## RbNi(CN)2Br (I4/mmm)
r2SCAN meta-GGA results
theoretical minimum direct energy gap: 1.94 eV

## CaMgIn2Cl6 (R-3)
HSE06 hybrid DFT results
theoretical minimum direct energy gap: 4.41 eV
bandgap calculated with spin–orbit coupling (SOC): 4.38 eV

## LaF3 (Pnma)
HSE06 hybrid DFT results
theoretical minimum direct energy gap: 9.74 eV
bandgap calculated with spin–orbit coupling (SOC): 9.68 eV
theoretical minimum direct band gap with spin-orbit coupling: 9.68 eV
experimental value: LaF3 (P-3c1): band gap 11.2 eV (at an unstated temperature), band gap 9.7 eV

## CuNpBr6 (C2)
HSE06 hybrid DFT results
theoretical minimum direct energy gap: 1.66 eV

## Cs2Li2SnCl6 (C2/m)
HSE06 hybrid DFT results
theoretical minimum direct energy gap: 4.46 eV
bandgap calculated with spin–orbit coupling (SOC): 4.16 eV
theoretical minimum direct band gap with spin-orbit coupling: 4.40 eV

## AgTaS3 (Cmcm)
HSE06 hybrid DFT results
theoretical minimum direct energy gap: 0.81 eV
bandgap calculated with spin–orbit coupling (SOC): 0.41 eV
theoretical minimum direct band gap with spin-orbit coupling: 0.82 eV

## C6H13Cl2NO (P-1)
r2SCAN+rVV10 results
theoretical minimum direct energy gap: 5.39 eV

## K3Ba2UO6 (C2/m)
HSE06 hybrid DFT results
theoretical minimum direct energy gap: 3.51 eV